First-principles data

formula & space group & functional & mean atomic volume [Å3/atom] & expt. \\
\hline
monoclinic BiSb5Te9 & Cm, monoclinic & PET-OMat-S+D3(BJ) (machine-learned potential) & 32.3 & - \\
trigonal ordered Sn0.25Ge0.75 & P3m1, trigonal & GFN1-xTB (tight binding) & 26.1 & - \\
monoclinic Hf2O8SnZr & Cm, monoclinic & PBE & 14.4 & - \\
monoclinic Al2As2In2PSb & Pm, monoclinic & MACE-MPA-0 (machine-learned potential) & 26.8 & - \\
trigonal LiSbTe2 & P-3m1, trigonal & PET-MAD-S 1.6 (machine-learned potential) & 28.4 & - \\
cubic BaO6SrTi2 & Fm-3m, cubic & PBEsol & 12.3 & - \\
1T'-MoTe2 & - & PBE+D3(BJ) & 24.0 & MoTe2 (P63/mmc): volume 24.96 Å³/atom (diffraction) \\
tetragonal MnS2Zn & P4/mmm, tetragonal & LDA & 14.9 & - \\
trigonal Ga6In6S6Se5Te & P31m, trigonal & PET-OMat-S+D3(BJ) (machine-learned potential) & 25.8 & - \\
rhombohedral LiNaNbO6Ta & R3, rhombohedral & PBEsol & 11.3 & - \\
monoclinic O7Sc2SiTi & Cm, monoclinic & rigid-ion Morse (force field) & 12.5 & - \\
WO3 & Pm-3m & r2SCAN & 13.7 & WO3 (P21/c): volume 13.24 Å³/atom (diffraction) \\
monoclinic Al2Cu & C2/m, monoclinic & PET-MAD-S 1.6 (machine-learned potential) & 14.1 & Al2Cu (I4/mcm): volume 14.96 Å³/atom (diffraction) \\
rhombohedral GeSeSnTe & R3m, rhombohedral & PBEsol & 26.2 & - \\
rhombohedral ordered MgS0.5Se0.5 & R-3m, rhombohedral & PBEsol & 18.8 & - \\
monoclinic Al2GeO7Si & Cm, monoclinic & MACE-MPA-0 (machine-learned potential) & 10.8 & - \\
orthorhombic HfO4Si & Cmmm, orthorhombic & PBE & 10.4 & HfO4Si (I41/amd): volume 10.73 Å³/atom (diffraction) \\
orthorhombic O7TaY3 & Cmcm, orthorhombic & PBE & 13.3 & O7TaY3 (C2221): volume 13.17 Å³/atom (diffraction) \\
monoclinic ordered AlP0.5As0.5 & Cm, monoclinic & GFN1-xTB (tight binding) & 21.5 & - \\
monoclinic SSe2TeZn4 & Pm, monoclinic & PW91 & 24.5 & - \\
orthorhombic S2Se2TeZn5 & Imm2, orthorhombic & r2SCAN & 22.5 & - \\
Na4Ag3AuTe2Se2 & Fmm2 & PBEsol & 22.9 & - \\
AlN & Fm-3m & PBE & 8.4 & AlN (P63mc): volume 10.43 Å³/atom (diffraction) \\
trigonal ordered InAs0.5Sb0.5 & P3m1, trigonal & PET-OMat-S (machine-learned potential) & 33.1 & - \\
monoclinic CoIr2 & C2/c, monoclinic & PBEsol & 12.8 & - \\
tetragonal ordered CdS0.5Se0.5 & P-4m2, tetragonal & Stillinger-Weber (force field) & 26.2 & - \\
CaCdAsBr & P-6m2 & PBE+D3(BJ) & 30.7 & - \\
A15 Nb3Ga & Pm-3n & PET-OMAD-S (machine-learned potential) & 16.8 & volume 17.21 Å³/atom (diffraction) \\
cubic LaO4Zn3 & P-43m, cubic & r2SCAN & 14.4 & - \\
B1 ClLi & - & SevenNet-0 (machine-learned potential) & 16.9 & volume 17.00 Å³/atom (diffraction) \\
orthorhombic ordered Sn0.25Si0.75O2 & Immm, orthorhombic & SevenNet-l3i5 (machine-learned potential) & 9.1 & - \\
Ca3Cu2O4Cl2 & I4/mmm & SevenNet-l3i5 (machine-learned potential) & 14.9 & - \\